antifluorite potassium selenide was studied in SevenNet-0 (machine-learned potential), where its volume equals 39 Å³/atom. Measurements on it find a volume of 37.69 Å³/atom (diffraction).
trigonal CdHgS2 (P3m1) (biaxial ε∥ = +0.75%, (0001) plane) was studied in PBE0@PBE, where its computed band gap equals 1.9 eV.
hexagonal RhCo (P-6m2) (biaxial ε∥ = +1.2%, (10-10) plane) was studied in SevenNet-l3i5 (machine-learned potential), where its lowest optical phonon at the zone centre (negative if imaginary) equals 125.3 cm⁻¹.
cubic FeIrMn2 (Fm-3m) (uniaxial strain ε = -1% along [001]) was studied in SevenNet-l3i5 (machine-learned potential), where its volume equals 13 Å³/atom.
Within DFT-PBEsol, monoclinic MoCrB8 (C2/m) is found to have a shortest distance from B to its first shell of neighbours of 1.739 Å and a longest distance from B to its first shell of neighbours of 2.268 Å.
cubic perovskite SrNbO3 (Pm-3m) (-2.25% biaxial strain in the (110) plane) was studied in DFT-PBEsol, where its density of states within about 0.2 eV of the Fermi level equals 0.226 states/eV per atom, its energy relative to the unstrained cell equals 13.56 meV/atom and its mean in-plane stress, positive in tension equals -7.585 GPa.
Within MACE-MPA-0 (machine-learned potential), rhombohedral LuAl3O6 (R3) is found to have a lowest optical phonon at the zone centre (negative if imaginary) of 160.3 cm⁻¹.
A sheet of CaCl2 was studied in DFT-PBE, where its mean in-plane Young's modulus of the sheet equals 23.73 N/m.
tetragonal MgLaScO4 (I4mm) (under 2 GPa) was studied in MACE-MPA-0+D3(BJ) (machine-learned potential), where its volume equals 12 Å³/atom.
Within PET-OMat-S (machine-learned potential), tetragonal Sr2ZrCrO6 (P4/mmm) is found to have a volume of 13 Å³/atom.
Within MACE-MPA-0 (machine-learned potential), orthorhombic BaPbZrNbO6 (Pmmm) is found to have a bulk modulus of 155 GPa.
Within PBE+D3(BJ), SnSSe (P3m1) (on the lattice of GeSSe) is found to have an elastic constant C33 of 83.73 GPa, an elastic constant C44 of 17.23 GPa and a Poisson's ratio (Hill average) of 0.302.
Heusler FeCo2Ge was studied in DFT-PBE (remark: doubtful), where its density of states within about 0.2 eV of the Fermi level equals 0.725 states/eV per atom and its spin polarisation near the Fermi level equals -47.18 %.
ZnSnO3 (R32) (-2% biaxial strain in the (0001) plane) was studied in PBEsol+D3, where its volume equals 11 Å³/atom.
PbAl2TiO6 (I-42m) was studied in SevenNet-0 (machine-learned potential), where its volume equals 10 Å³/atom.
tetragonal Sr2TiCoO6 (P4/mmm) (uniaxial strain ε = +1.5% along [001]) was studied in DFT (LDA) (remark: doubtful: the k-mesh, or the interpolation on it, may be too coarse), where its net magnetic moment equals 0.2 μB/atom.
monoclinic Mn2IrPd (C2/m) (biaxial ε∥ = +2%, (001) plane) was studied in DFT-PBE, where its net magnetic moment equals 0.0 μB/atom.
Li2BiAsSnS6 (P3) was studied in PBE0@PBE, where its computed band gap equals 1.7 eV.
tetragonal NaBiSe2 (P4/mmm) was studied in DFT-PBE (remark: without LO-TO splitting), where its highest zone-center phonon frequency equals 207 cm-1.
Within MACE-MPA-0 (machine-learned potential), AgPtCu2Al8 (C222) (remark: without LO-TO splitting) is found to have a highest zone-center phonon frequency of 303 cm-1.
orthorhombic CrCoAs2 (Pmc21) was studied in MACE-MPA-0 (machine-learned potential) (remark: without LO-TO splitting), where its highest zone-center phonon frequency equals 234 cm-1.
trigonal InAlN2 (P3m1) was studied in SevenNet-0 (machine-learned potential), where its elastic constant C44 equals 65.28 GPa, its Poisson's ratio (Hill average) equals 0.300, its Vickers hardness (empirical estimate) equals 11.48 GPa, its longitudinal speed of sound in a polycrystal equals 7.084 km/s, its transverse speed of sound in a polycrystal equals 3.788 km/s and its elastic Debye temperature equals 531.6 K.
HfTa2 (Fd-3m) was studied in DFT-r2SCAN (remark: without LO-TO splitting), where its highest zone-center phonon frequency equals 229 cm-1.
Within GLLB-SC, hexagonal Na2SrSnO4 (P-6m2) (+1.6% strain along the [0001] axis, no transverse cell relaxation) is found to have a mean electron effective mass of 0.65 m_e.